Computed values

| formula | space group | case | theory | result | lab value |
|---|---|---|---|---|---|
| CsBC2F8 | P2_1/m | - | HSE06 | a-axis lattice constant 6.080 angstrom; lattice constant b 7.611 angstrom; c 8.296 angstrom; crystallographic density Dx 2.817 g/cm^3; average nearest-neighbour interatomic distance 1.516 angstrom; ∠(a, c) of the conventional cell 100.9 degrees | a = 5.958, b = 7.628, c = 8.3 Å (X-ray diffraction, on the paper's own axes) |
| Al6N3P2As | Pm | - | r2SCAN | a-axis lattice constant 6.086 angstrom; lattice constant b 3.482 angstrom; c 8.472 angstrom | - |
| catangasite (Ca3Ga3Si2TaO14) | - | nitrogen replacing oxygen (N_O) (next to 1 Ga and 1 Si), 1 in 28 | r2SCAN | a-axis lattice constant 8.139 angstrom; c 4.977 angstrom; mean dopant–neighbour distance over the 2 closest atoms 1.809 angstrom; relative change in mean atomic volume 0.677 % | - |
| InGaSTe | Pm | Bi substituting for Te (4-fold site), 1 in 8 | PBEsol | a-axis lattice constant 4.716 angstrom; lattice constant b 4.058 angstrom; c 10.67 angstrom; mean dopant–neighbour distance over the 4 closest atoms 2.831 angstrom; relative change in mean atomic volume -1.222 % | - |
| strontium silver tin germanide (Sr2Ag4SnGe3) | C222 | lithium replacing silver (Li_Ag) (site 1 of 3), 1 in 12 | r2SCAN | a-axis lattice constant 6.252 angstrom; lattice constant b 6.273 angstrom; c 11.48 angstrom; mean dopant–neighbour distance over the 4 closest atoms 2.669 angstrom; relative change in mean atomic volume -0.200 % | - |
| titanium telluride (TiTe5) | Cmcm | - | r²SCAN+D3(BJ) | a-axis lattice constant 3.886 angstrom; lattice constant b 14.38 angstrom; c 13.65 angstrom; crystallographic density Dx 5.970 g/cm^3; average nearest-neighbour interatomic distance 2.825 angstrom; average interlayer distance d 7.192 angstrom | - |
| Fe3Si | Fm-3m | Ru substituting for Si, 1 in 8 | r2SCAN | a-axis lattice constant 5.658 angstrom; mean dopant–neighbour distance over the 8 closest atoms 2.479 angstrom; relative change in mean atomic volume 1.976 % | - |
| Ga3Al5PAs7 | Pm | Cd substituting for Al (site 2 of 5), 10% Cd | r2SCAN | a-axis lattice constant 9.807 angstrom; lattice constant b 4.017 angstrom; c 9.812 angstrom; mean dopant–neighbour distance over the 4 closest atoms 2.570 angstrom; relative change in mean atomic volume 1.276 % | - |
| HfRhCuZn intermetallic | F-43m | - | r2SCAN | a-axis lattice constant 6.213 angstrom; crystallographic density Dx 11.37 g/cm^3; average nearest-neighbour interatomic distance 2.690 angstrom; minimum interatomic distance 2.690 angstrom | - |
| Nb2Co3Cu intermetallic | Ama2 | - | r2SCAN | a-axis lattice constant 7.838 angstrom; lattice constant b 8.259 angstrom; c 4.904 angstrom; crystallographic density Dx 8.917 g/cm^3; average nearest-neighbour interatomic distance 2.511 angstrom; minimum interatomic distance 2.372 angstrom | - |
| NbW2S5Te | Cm | arsenic replacing sulfur (As_S) (site 2 of 5), 6.67% As | r²SCAN+D3(BJ) | a-axis lattice constant 12.69 angstrom; lattice constant b 3.307 angstrom; c 10.01 angstrom; mean dopant–neighbour distance over the 3 closest atoms 2.558 angstrom; relative change in mean atomic volume 0.132 % | - |
| TaPd intermetallic | P4/nmm | bismuth replacing palladium (Bi_Pd), 1 in 16 | r2SCAN | a-axis lattice constant 3.314 angstrom; c 6.088 angstrom; mean dopant–neighbour distance over the 14 closest atoms 3.040 angstrom; relative change in mean atomic volume 1.979 % | - |